DFT results

DFT (PBE) run on orthorhombic Sr2OI2 [Ibam], biaxially strained by +0.5% in the (100) plane finished: cell length a = 7.678 Å, b-axis lattice constant = 13.11 Å, c = 6.575 Å, crystal density = 4.468 g/cm3, mean distance to the closest neighbouring atom = 2.810 Å, min. Sr–1NN distance = 2.399 Å [measured: Sr2OI2 (Ibam): a = 7.412 Å (X-ray diffraction, on the paper's own axes)]
DFT (PBEsol) run on monoclinic LiCu4BiO4 [C2], biaxially strained by -1% in the (001) plane finished: cell length a = 7.776 Å, b-axis lattice constant = 7.917 Å, c = 5.551 Å, crystal density = 6.792 g/cm3, mean distance to the closest neighbouring atom = 1.883 Å, min. Li–1NN distance = 1.956 Å
DFT (PBE) run on orthorhombic ordered Hf0.25Zr0.75O2 [Pmm2] finished: cell length a = 3.617 Å, b-axis lattice constant = 7.233 Å, c = 5.278 Å, crystal density = 6.976 g/cm3, mean distance to the closest neighbouring atom = 2.075 Å
PBE+U run on tetragonal NaNiTaO4 [P4_322] finished: cell length a = 6.237 Å, c = 8.810 Å
DFT (PBE) run on monoclinic Hf5CN4 [C2/m], -0.5% strain applied along the [010] axis finished: cell length a = 10.71 Å, b-axis lattice constant = 3.208 Å, c = 7.911 Å, crystal density = 13.50 g/cm3, mean distance to the closest neighbouring atom = 2.253 Å, min. Hf–1NN distance = 2.246 Å
DFT (r2SCAN) run on hexagonal diamond Si [P63/mmc], +1.6% uniaxial strain along [0001] finished: cell length a = 3.821 Å, c = 6.438 Å, crystal density = 2.292 g/cm3, mean distance to the closest neighbouring atom = 2.355 Å, min. Si–1NN distance = 2.355 Å, longest Si–X distance (X = first-shell neighbor) = 2.394 Å [measured: unstrained Si (Fd-3m): density = 2.3 g/cm³ (298 K, rounded value); unstrained Si (Si(IV), hexagonal hP4, P63/mmc): a = 3.8, c = 6.28 Å (293 K, metastable phase)]
PBE+D3(BJ) run on trigonal ordered GaSe0.5S0.5 [P3m1], +1% strain applied along the [1-100] axis finished: cell length a = 3.720 Å, c = 15.58 Å, crystal density = 4.482 g/cm3, mean distance to the closest neighbouring atom = 2.420 Å, min. S–1NN distance = 2.384 Å, longest S–X distance (X = first-shell neighbor) = 2.392 Å
DFT (PBEsol) run on face-centered cubic nickel finished: cell length a = 3.463 Å, crystal density = 9.389 g/cm3, mean distance to the closest neighbouring atom = 2.449 Å, min. Ni–1NN distance = 2.449 Å, longest Ni–X distance (X = first-shell neighbor) = 2.449 Å [measured: a = 3.52 Å (fcc, 298 K), density = 8906 kg/m³, or 8.906 g/cm³ (293 K)]